Calculated properties

Crystal, Space group, Case, Functional, Remark, Highest Γ-point phonon frequency [cm-1], experimental value
wurtzite AlSb, -, under biaxial strain of +0.75% in the (0001) plane, LDA, without LO-TO splitting, 322, unstrained AlSb (F-43m): highest zone-centre phonon = 319 cm⁻¹ (infrared reststrahlen reflectivity)
SMoO6, P4212, -, LDA, without LO-TO splitting, 1287, -
PtNiGeSi, No. 31, -, MACE-MPA-0 (machine-learned potential), without LO-TO splitting, 403, -
ordered Na0.5Rb0.5SnI3, No. 123, -, PBE+D3(BJ), doubtful; without LO-TO splitting, 354, -
Ga5AlN6, No. 146, -, PET-OMat-S (machine-learned potential), without LO-TO splitting, 671, -
CuAu-type In0.5Ga0.5As, -, under biaxial strain of +1.6% in the (001) plane, CHGNet 0.3.0 (machine-learned potential), without LO-TO splitting, 161, -
Zn4Bi2S, P4/mmm, -, PBE+D3, without LO-TO splitting, 169, -
ordered Cd0.5Zn0.5S0.5Se0.5, No. 156, -, Stillinger-Weber (force field), without LO-TO splitting, 442, -
ordered In0.5Ga0.5Sb, No. 156, -, PBEsol, without LO-TO splitting, 204, -
rutile SnO2, No. 136, -, SevenNet-0 (machine-learned potential), without LO-TO splitting, 699, "highest zone-centre phonon = 776 cm⁻¹ (rutile, B2g Raman)"
CdI2-type TiTe2, -, under biaxial strain of -0.8% in the (0001) plane, rev-vdW-DF2, without LO-TO splitting, 271, -
cadmoselite (CdSe), -, -, LDA, without LO-TO splitting, 192, -
Zn2NBr, No. 156, -, PET-OMAD-S+D3(BJ) (machine-learned potential), without LO-TO splitting, 600, -
coesite (SiO2), C2/c, -3% biaxial strain in the (001) plane, Vashishta (force field), without LO-TO splitting, 603, "unstrained SiO2 (rutile (stishovite), P42/mnm): highest zone-centre phonon = 967 cm⁻¹ (Raman scattering)"
Li2PbTiSe4, No. 25, -, PET-OMat-S (machine-learned potential), without LO-TO splitting, 307, -
PdCoSi4, No. 123, -, PET-OMAD-S (machine-learned potential), without LO-TO splitting, 382, -
K2WAgI6, No. 225, -, PET-MAD-S 1.6 (machine-learned potential), without LO-TO splitting, 160, -
GeSnO3, No. 38, -, optB88-vdW, without LO-TO splitting, 671, -
Sn2SSe, R-3m, at 0.5 GPa, PBE, without LO-TO splitting, 180, -
Rb2TiCl4Br2, No. 44, -, PET-OMAD-S (machine-learned potential), without LO-TO splitting, 331, -
Cd4GeSiO8, P3m1, -, PBEsol, without LO-TO splitting, 880, -
BaPbAsBr, No. 25, -, PBE, without LO-TO splitting, 166, -
SnSe2, -, 2D sheet, PET-OMat-S (machine-learned potential), without LO-TO splitting, 251, -
PbSnS2, No. 166, -, PBE, without LO-TO splitting, 221, -